According to DFT-PBE, a two-dimensional (2D) nanosheet of ordered W0.5Mo0.5VO5 (P-4, No. 81) (1 layer) has a largest local spin magnetic moment μ_spin of 0.902 μ_B.

At the HSE06@PBE level, ordered Ge1.5Si1.5N4 (C2, No. 5) shows a theoretical maximum bandgap in the neighbourhood of the Fermi energy of 4.473 eV and a theoretical electronic gap between occupied and empty levels of 4.473 eV.

At the DFT-PBE level, ordered CuSe0.5S1.5 (Pm, No. 6) shows a volume per atom of 17.6 Å³/atom.

According to PET-MAD-S 1.6 (machine-learned potential), SrSiN2 (Cmce, No. 64) has a volume per atom of 13.7 Å³/atom. When SrSiN2 (P21/c) is measured, the volume is 13.71 Å³/atom (150 K, diffraction).

According to DFT (LDA), the WNbSi4 (100) surface (C2/m, No. 12) (8.0 Å film) has a vacuum work function of 4.43 eV.

At the DFT-PBEsol level, Bi2HgSr2 (Ibam, No. 72) shows a heat of formation of -0.70 eV per atom.

According to DFT (LDA), MnBaGe (P4/nmm, No. 129) (remark: doubtful: this method may have relaxed the cell to another structure than the given one) has a density of states within about 0.2 eV of the Fermi energy of 0.881 states/eV per atom, a spin polarisation of the electronic states near the Fermi level of -29.19 % and a largest local spin magnetic moment μ_spin of 2.103 μ_B. Experimentally, it has an ordered moment of 3.7 μB (powder, for Mn, neutron diffraction).

At the PET-MAD-S 1.6+D3(BJ) (machine-learned potential) level, ordered RbBSe0.5S2.5 (P21, No. 4) shows a heat of formation of -0.91 eV per atom.

According to DFT-PBEsol, Ag2AlGaTe4 (I-4) has a volume per atom of 29.9 Å³/atom.

At the DFT-r2SCAN level, Zn5S3SeTe (Imm2) shows a volume per atom of 21.8 Å³/atom.

According to DFT-PBEsol, the zinc-blende InSb (110) surface (F-43m, No. 216) (7.0 Å film) (remark: doubtful: it includes the strain energy of another functional's geometry) has a surface formation energy of 0.45 J m-2.

According to DFT-PBEsol, TaCo2Cu (P3m1) has a density of states within about 0.2 eV of the Fermi energy of 0.962 states/eV per atom, an average v_F of 2.840 10⁵ m/s, a spin polarisation of the electronic states near the Fermi level of -47.22 % and a largest local spin magnetic moment μ_spin of 1.719 μ_B.